First-principles data

TiCu2Ga (Fm-3m, cubic) / LDA / DOS near E_F (about ±0.2 eV): 0.417 states/eV per atom / Fermi velocity averaged over the Fermi surface: 5.011 10⁵ m/s
Cd5Zn2Te7 (R3m, rhombohedral) / HSE06 / calculated bandgap energy: 1.56 eV
ordered AlSe0.75S0.25 (P3m1, trigonal) / LDA / calculated direct gap E_g,dir: 1.949 eV
In4Al2P5As (P3m1, trigonal), same cell size and shape as In4Ga2P5As / GGA-PBEsol / calculated bandgap energy: 0.69 eV
silver indium selenide (R-3m, rhombohedral) / HSE06 / atomic volume: 22.7 Å³/atom [lab value: AgInSe2 (I-42d): volume = 27.00 Å³/atom (diffraction)]
PdIn2Br4Cl2 (I4/mmm, tetragonal) / rSCAN (remark: doubtful: it includes the strain energy of another functional's geometry) / E_f: -0.69 eV/atom
RbCoO2 (P6_3/mmc, hexagonal) / DSH / calculated direct gap E_g,dir: 5.491 eV
Ca2IrO4 (I4/mmm, tetragonal) / GGA-PBEsol / E_f: -2.00 eV/atom